With revPBE, we obtain for GaGeSbTe4 (space group I-4m2) (remark: doubtful: it includes the strain energy of another functional's geometry) a formation energy of 0.01 eV/atom. With DFT-PBE, we obtain for rhombohedral ordered Ge₂.₅Si₀.₅N₄ (space group R3̄m, No. 166) ((0001) biaxial strain, ε = +3%) a computed band gap E_g of 1.38 eV. Calculations on tetragonal ScNbO₄ (scandium niobate) (space group P4̄m2, No. 115) with vdW-DF2 (remark: doubtful) yield an electron effective mass m* of 0.63 m₀. Calculations on rhombohedral Cr1 O3 V1 (space group R3c, No. 161) with DFT-PBE yield a density of electronic states g(E) within roughly 0.2 eV on either side of the Fermi level of 0.501 states/eV per atom, a DOS spin polarization near E_F of -100 % and a largest local magnetic moment (spin contribution) of 2.106 μB. With DFT-r2SCAN, we obtain for Ga4As3Bi (space group Pmm2) (+1.5% biaxial strain in the (001) plane, other dimensions held) a density of electronic states g(E) within roughly 0.2 eV on either side of the Fermi level of 0.007 states/eV per atom, a strain energy per atom of 4.663 meV atom⁻¹ and an average in-plane stress (tensile positive) of 2.014 GPa. Calculations on CoAuSn8 (space group C222) (-2% uniaxial strain along [100]) with DFT-PBE yield a cell volume per atom of 24.8 Å3/atom. Calculations on Ta2VC3 (space group P-3m1) with PET-OMat-S (machine-learned potential) yield a lowest ω_opt(Γ) (< 0 if imaginary) of 91.70 1/cm. With PET-OMAD-S (machine-learned potential), we obtain for HfZr (space group P-6m2) (at 4.5 GPa) a cell volume per atom of 21.1 Å3/atom. Calculations on tetragonal Cs1 La1 Mo1 O5 (space group P4/nmm, No. 129) (under 6 GPa) with DFT-PBE yield an electron effective mass m* of 5.19 m₀. With DFT (LDA), we obtain for tetragonal Al10 Cu1 Pt4 (space group I4/mmm, No. 139) (remark: doubtful: it includes the strain energy of another functional's geometry) a formation energy of -0.72 eV/atom. Calculations on tetragonal Al1 La6 Mg1 (space group P4/mmm, No. 123) with DFT-PBEsol yield a lattice parameter a of 4.951 Å, a length of lattice vector c of 9.898 Å, a volumetric mass density of 6.054 g cm⁻³ and a mean NN distance of 3.455 Å. With PET-OMAD-S (machine-learned potential), we obtain for cubic As4 Cu3 Mg3 (space group P4̄3m, No. 215) a bulk modulus B of 69 GPa. With r2SCAN+D3(BJ), we obtain for orthorhombic TiOCl (titanium(III) oxychloride) (space group Pmmn, No. 59) ((001) biaxial strain, ε = +1.5%) a density of electronic states g(E) within roughly 0.2 eV on either side of the Fermi level of 0.540 states/eV per atom, a strain energy per atom of 5.096 meV atom⁻¹ and an average in-plane stress (tensile positive) of 3.291 GPa. When unstrained Lu2 Zn17 (R-3m) is measured, a = 8.922, c = 13.102 Å (diffraction structure determination). With DFT-PBEsol, we obtain for rhombohedral Lu2 Zn17 (space group R3̄m, No. 166) ((0001) biaxial strain, ε = +0.8%) a lattice parameter a of 8.820 Å, a length of lattice vector c of 12.77 Å, a volumetric mass density of 8.461 g cm⁻³, a mean NN distance of 2.570 Å, a shortest center-to-vertex distance in the Zn coordination polyhedron of 2.502 Å and a maximum distance from Zn to its first-shell neighbors of 3.105 Å. With DFT-PBE, we obtain for tetragonal I3 Li6 N1 (space group I4/m, No. 87) a hole effective mass m_h* harmonically averaged over directions of 1.505 m₀. With PET-OMat-S (machine-learned potential), we obtain for monoclinic Ge1 Hf1 Si3 Ti1 (space group C2, No. 5) ((010) biaxial strain, ε = -0.8%) a cell volume per atom of 15.6 Å3/atom. With revTPSS, we obtain for tetragonal O5 Sb1 Ta1 (space group I4mm, No. 107) (remark: doubtful) a hole effective mass m_h* harmonically averaged over directions of 1.422 m₀. With EAM (force field), we obtain for rhombohedral Ag1 Al2 Cu2 (space group R3̄m, No. 166) a bulk modulus B of 108 GPa. Calculations on TaCo6Ge6 (space group P6/mmm) with MACE-MPA-0 (machine-learned potential) yield a cell volume per atom of 13.0 Å3/atom. Calculations on cubic Cl6 Cs1 Rb1 Zr1 (space group F4̄3m, No. 216) with DFT-PBEsol yield a cell volume per atom of 29.8 Å3/atom. With rigid-ion Morse (force field), we obtain for orthorhombic Al₂O₃ (aluminium oxide) (space group Pna2₁, No. 33) ([001]–[010] shear strain: +3%) a strain energy per atom of 2.608 meV atom⁻¹ and a tangential stress of 3.211 GPa. Calculations on monoclinic Al3 As8 B5 (space group Cm, No. 8) ((010) biaxial strain, ε_∥ = +2%, ε_⊥ = 0) with r2SCAN+D4 yield a computed band gap E_g of 0.00 eV. With DFT-PBEsol, we obtain for trigonal S (sulphur) (space group P3₁21, No. 152) (remark: doubtful) a lattice parameter a of 4.416 Å. With r2SCAN+D3(BJ), we obtain for Sb2SSeTe (space group R3m) (+1.5% biaxial strain in the (0001) plane, other dimensions held) a computed band gap E_g of 0.58 eV.